compound & space group & system & theory & remark & result & expt. \\
\hline
rhombohedral PbSi$_6$C$_4$Ge$_3$ & R3m, #160 & - & MACE-MPA-0 (machine-learned potential) & doubtful: it relaxed to a cell whose proportions differ from the given one's by over 8% & cell volume per atom 15.3 Å3/atom & - \\
CrVCl$_6$ & - & isolated sheet & GGA-PBEsol & - & cell parameter a 5.981 Å; ⟨d$_{NN}$⟩ 2.329 Å; thickness excluding van der Waals radii 2.665 Å; distance from chromium to the closest atom in its first coordination shell 2.326 Å; longest Cr–neighbour distance in the first coordination sphere 2.326 Å & - \\
monoclinic BiSbTe$_3$ & Cm, #8 & Cm-ordered, unlike-pair fraction 48% & PBE+D3(BJ) & - & enthalpy of formation -0.18 eV per atom & - \\
Hf2NbCr2N5 & R3m & - & GGA-PBE & doubtful: it includes the strain energy of another functional's geometry & enthalpy of formation -1.18 eV per atom & - \\
wurtzite SiC & - & (0001) plane strained biaxially by -1% & GGA-PBE & - & E$_{strain}$ 4.095 meV per atom; mean in-plane stress (negative in compression) -6.107 GPa & - \\
monoclinic SnAl$_4$O$_8$ & C2/m, #12 & - & rigid-ion Morse (force field) & - & Hill shear modulus 86.50 GPa; VRH Young's modulus 224.9 GPa; Hill-averaged Poisson ratio 0.300; isotropic aggregate V$_P$ 8.256 km s⁻¹; shear sound speed (polycrystalline) 4.415 km s⁻¹; Debye temperature derived from elastic moduli 676.8 K & - \\
monoclinic Na$_4$Sb$_3$Br$_3$ & Cm, #8 & - & PBEsol+D3(BJ) & - & cell volume per atom 29.6 Å3/atom & - \\
Al2AsSb & R3m & +2% biaxial strain in the (11-20) plane & r2SCAN+rVV10 & - & calculated E$_{gap}$ 0.63 eV & - \\
CrMnO3F2 & Cmcm & - & r2SCAN meta-GGA & - & magnetic moment 0.71 μB per atom & - \\
tetragonal CuO & P4$_2$/mmc, #131 & - & PET-OMat-S (machine-learned potential) & - & cell volume per atom 11.1 Å3/atom & CuO (C2/c): volume 10.13 Å³/atom (diffraction) \\
trigonal SnSi$_3$ & P3m1, #156 & - & GGA-PBEsol & - & cell volume per atom 23.1 Å3/atom & - \\
ε-MoO$_3$ & - & under uniaxial strain of +0.8% in the [010] direction & HSE06@PBE & - & calculated E$_{gap}$ 3.36 eV & unstrained MoO3 (Pnma): band gap 2.9 eV (crystalline) \\
Sn2ZrTiO6 & Pmm2 & - & r2SCAN meta-GGA & - & cell parameter a 3.958 Å; cell length b 7.847 Å; lattice parameter c 4.441 Å; crystallographic density D$_x$ 5.689 g/cc; ⟨d$_{NN}$⟩ 1.997 Å; distance from oxygen to the closest atom in its first coordination shell 1.724 Å & - \\
cubic ScBiH$_6$ & Fm-3m, #225 & - & PET-OMAD-S (machine-learned potential) & - & minimum optical phonon frequency ω$_{min}$ at the Γ point (imaginary modes negative) -144.1 cm-1 & - \\
NbMoSSe3 & P3m1 & +1% uniaxial strain along [1-100] & PBE+D3(BJ) & - & cell parameter a 3.334 Å; lattice parameter c 12.44 Å; crystallographic density D$_x$ 6.393 g/cc; ⟨d$_{NN}$⟩ 2.518 Å; distance from selenium to the closest atom in its first coordination shell 2.543 Å; longest Se–neighbour distance in the first coordination sphere 2.579 Å & - \\
trigonal ZnCdMgO$_3$ & P-3m1, #164 & (11-20) plane strained biaxially by +2% & HSE06 hybrid DFT & - & calculated E$_{gap}$ 2.37 eV & - \\